Na2SrGeS4 (R3c) | LDA | computed least direct gap: 2.57 eV; vs observed: band gap 3.8 eV (powder, optical absorption edge)